Simulation summary

Q: What does CHGNet 0.3.0 (machine-learned potential) give for CuB2SiO6 (space group R-3)?
A: The elastic constant C11 is 302.5 GPa, the elastic constant C12 is 132.3 GPa, the elastic constant C13 is 48.44 GPa, the elastic constant C33 is 171.9 GPa and the elastic constant C44 is 5.27 GPa.

Q: What does rev-vdW-DF2 give for W3VS7Te (space group P3m1) (no spin)?
A: The volume is 19 Å³ per atom.

Q: What does DFT-HSE06 give for Cs2TeO2F4 (space group I4/mmm) (pressure: 4 GPa)?
A: The volume is 19 Å³ per atom.

Q: What does r²SCAN+D3(BJ) give for C4H5N3S (space group P-1)?
A: The mean electron effective mass is 1.91 electron masses.

Task: estimate the SCAN+rVV10 result for MgRuAgIn (space group P-42m).
Answer: calculated band gap 0.0 eV

Task: estimate the BEEF-vdW result for VMnFe4 (space group F-43m) (remark: doubtful).
Answer: net magnetic moment 1.7 μB per atom

Task: estimate the r²SCAN+rVV10 result for Al5B2N5P2 (space group R3m).
Answer: density of states within about 0.4 eV of the Fermi level 0.246 states/eV per atom

Task: estimate the HSE06+D3 result for C8H4N2 (space group P21/c) (pressure: 0.5 GPa).
Answer: lattice constant a 3.822 Å, lattice constant b 6.978 Å, lattice constant c 11.66 Å, density 1.389 g/cm³, mean distance to the nearest neighbour 1.147 Å and shortest distance from H to its first shell of neighbours 1.080 Å
When C8H4N2 (P21/c) is measured, a = 3.868, b = 7.08, c = 12.127 Å (single crystal, 293 K, single-crystal diffraction, on the paper's own axes).

Task: estimate the MACE-MPA-0+D3(BJ) (machine-learned potential) result for AuCd2AlTe4 (space group I-42m) (remark: without LO-TO splitting).
Answer: highest zone-center phonon frequency 283 cm⁻¹

Q: What does DFT-r2SCAN give for Pt6GaSn (space group Fm-3m) (pressure: 6 GPa)?
A: The density of states within about 0.2 eV of the Fermi level is 0.467 states/eV per atom.

Task: estimate the PBEsol+SOC result for TiNbCo4Ag2 (space group P-4m2).
Answer: density of states within about 0.2 eV of the Fermi level 0.631 states/eV per atom, largest spin moment on one atom 0.331 μB and largest orbital moment on one atom, in size 0.023 μB

Q: What does SevenNet-l3i5 (machine-learned potential) give for Cs2MoBr5I (space group I4mm)?
A: The shear modulus (Hill average) is 3.50 GPa, the Young's modulus (Hill average) is 9.09 GPa, the elastic constant C11 is 13.47 GPa, the elastic constant C12 is 4.25 GPa, the elastic constant C13 is 5.69 GPa and the elastic constant C33 is 10.11 GPa.